First-principles data

HfRuP (#62) by r²SCAN => mean atomic volume 14.9 Å3/atom
InPaO₃ (#160), NM calculation by HSE06 => mean atomic volume 16.6 Å3/atom
SrNi₃As₃ (#223) by r²SCAN => mean atomic volume 19.1 Å3/atom
AuInO2 (R-3m) by r²SCAN => mean atomic volume 14.8 Å3/atom
Co2GaRh3S8 (R-3m) by r2SCAN+rVV10 => mean atomic volume 17.0 Å3/atom
Sc₂AsSe (#123) by r²SCAN => mean atomic volume 20.4 Å3/atom
ThCoGe (#62) by r²SCAN => mean atomic volume 19.2 Å3/atom
Sc₃Se₄ (#12) by r2SCAN+rVV10 => mean atomic volume 22.6 Å3/atom
NaMg₂Br₅ (#63) by HSE06 => mean atomic volume 30.0 Å3/atom
LiThSb₂ (#129) by optB86b-vdW => mean atomic volume 25.4 Å3/atom
monoclinic zinc tungstate by r²SCAN => mean atomic volume 11.0 Å3/atom; vs measured: volume = 11.03 Å³/atom (diffraction)
platinum(II) bromide (#58) by r²SCAN => mean atomic volume 31.8 Å3/atom
In3PS4 (I-43m) by r²SCAN => mean atomic volume 26.6 Å3/atom
RbBaTiNbO₆ (#160) by r²SCAN => mean atomic volume 13.4 Å3/atom
HfBi₆Te₂ (#164) by r2SCAN+D4 => mean atomic volume 35.4 Å3/atom
Ba₃N (#193) by r2SCAN+rVV10 => mean atomic volume 44.8 Å3/atom
Rh2MnPb (Fm-3m) by r²SCAN => mean atomic volume 16.1 Å3/atom; vs measured: volume = 15.41 Å³/atom (diffraction)
stannite Cu₂HgSiTe₄ (#121) by r²SCAN => mean atomic volume 28.0 Å3/atom
Zn₂AlTaN₄ (#33) by HSE06 => mean atomic volume 12.0 Å3/atom
cubic scandium nitride by r2SCANh => mean atomic volume 11.3 Å3/atom; vs measured: volume = 10.94 Å³/atom (diffraction)
Ca₂Mn₃O₈ (#166) by HSE06 => mean atomic volume 11.5 Å3/atom; vs measured: Ca2Mn3O8 (C2/m): volume = 11.53 Å³/atom (diffraction)
MgInGaSnP₄ (#82) by HSE06 => mean atomic volume 23.9 Å3/atom
LiSc₃Au₄ (#229) by PBEsol => mean atomic volume 18.1 Å3/atom
Al₂WO₆ (#162) by r²SCAN => mean atomic volume 9.3 Å3/atom